First-principles data

1. CuCdAlS3 in Cm: HISS calculated band gap E_g 2.49 eV
2. PdNi2P, (010) film, about 8 Å thick (on the ordered crystal's own axes), with Li for the outermost Pd: HSE06 calculated band gap E_g 0.00 eV
3. Cs2Zn2STe2 in C2/m: HSE06 calculated band gap E_g 2.34 eV
4. MoCr, slab cut parallel to the (010) plane, approximately 11 Å thick, {110} in cubic notation, with tantalum replacing the outermost chromium: LDA calculated band gap E_g 0.00 eV
5. TiTaMoRh in F-43m, (110) surface, 8.8 Å film: r2SCAN calculated band gap E_g 0.00 eV
6. tungsten mononitride in Cmcm: r²SCAN+D3(BJ)-ATM calculated band gap E_g 0.00 eV
7. chalcopyrite cadmium silicon arsenide: HSE06 calculated band gap E_g 1.47 eV; vs experimental value: band gap = 1.6 eV (chalcopyrite, 298 K)
8. Hf3S2SeTe3 in R3, sheet, 2 layers: r2SCAN calculated band gap E_g 0.16 eV
9. Ca4MgS5 in Immm: HSE06 calculated band gap E_g 3.54 eV
10. In2GaAs3 in Cmc21: rev-vdW-DF2 calculated band gap E_g 0.00 eV
11. LaAg3Sb2 in P-3m1, (10-10) slab, thickness t = 12.0 Å: mBEEF calculated band gap E_g 0.00 eV
12. HfNb2Si2, (100) film, about 10 Å thick (on the ordered crystal's own axes): HSE06 calculated band gap E_g 0.00 eV
13. Au2AgAl in P4/mmm, (110) slab, thickness t = 4.4 Å: HISS calculated band gap E_g 0.00 eV
14. K3H2F in Immm: DSH calculated band gap E_g 7.15 eV
15. BaPd2Au in R-3m, (10-10) slab, thickness t = 5.3 Å: HSE06 calculated band gap E_g 0.00 eV
16. Tl2Se5 in C2/m: HSE06 calculated band gap E_g 0.87 eV
17. Sc2RuZn4 in P4/nmm: r2SCAN calculated band gap E_g 0.00 eV
18. Ti2RuCoSi2 in Pmn21, (100) slab, thickness t = 7.6 Å: HSE06 calculated band gap E_g 0.00 eV
19. Pd5Sn in C2/m, (110) slab, thickness t = 10.8 Å: r2SCAN calculated band gap E_g 0.00 eV
20. ordered In0.8Al0.2P in I-4m2, (100) slab, thickness t = 4.1 Å: HSEsol calculated band gap E_g 2.43 eV; vs experimental value: In0.8Al0.2P (P63mc): band gap = 1.8 eV (nanostructure, 300 K, broad cathodoluminescence peak assigned to the shell)
21. L12 Fe3Ga in Pm-3m: r²SCAN-L calculated band gap E_g 0.00 eV
22. MnRhCoGa in F-43m, (110) surface, 8.2 Å film: HSE06 calculated band gap E_g 0.00 eV
23. BiSb7O14 in P1: r2SCAN calculated band gap E_g 2.92 eV
24. Y5PtAu4 in P4/mmm: HSE06 calculated band gap E_g 0.00 eV